δ-MgB$_2$H$_8$ by DFT-r2SCAN -> lattice constant a 5.770 angstrom, cell parameter along the c axis 5.586 angstrom, crystallographic density D$_x$ 0.964 g/cm3, average nearest-neighbour interatomic distance 1.288 angstrom, smallest first-neighbour distance of boron 1.205 angstrom, longest B–X distance (X = first-shell neighbor) 1.220 angstrom [experiment: a = 5.44, c = 6.15 Å (synchrotron powder X-ray diffraction), density = 0.987 g/cm³ (δ)]
hafnia (Pca2$_1$) by GLLB-SC -> theoretical minimum vertical band gap 7.780 eV [experiment: HfO2 (phase not stated): smallest direct gap = 5.9 eV]